## Cu2ZnSnTe3Se (P1), (-111) surface
r2SCAN+rVV10 results
surface formation energy: 0.50 J/m^2

## Ca2GeO4 (Pnma), neutral V_O, in the oxygen-rich limit
HSE results
defect formation enthalpy ΔH_f: 4.26 eV

## zircon-type YVO4
r²SCAN results
remark: without LO-TO splitting
highest phonon wavenumber at q = 0 (without LO–TO splitting): 913 cm⁻¹
measured: highest zone-centre phonon = 891 cm⁻¹ (powder, FT-Raman)

## Hf6Zr3N (R-3m)
r2SCAN+rVV10 results
density ρ: 10.94 g/cm^3
formation energy with respect to competing phases: 25 meV atom⁻¹
atomisation energy per atom: 6.71 eV atom⁻¹
density of states at the Fermi level: 0.59 per eV per atom

## BaTa2O6 (Pbam), (010) slab
r²SCAN results
NH3 adsorption energy (r2SCAN): -0.87 eV

## ZnIn16Ge7Te32 (I-4)
HSEsol results
total magnetic moment per atom: 0.00 μB per atom

## Rb3NaW2O8 (P-3m1)
HSE results
computed bandgap: 6.49 eV

## TiCoNi2 (Amm2)
r²SCAN results
bulk modulus K: 203 GPa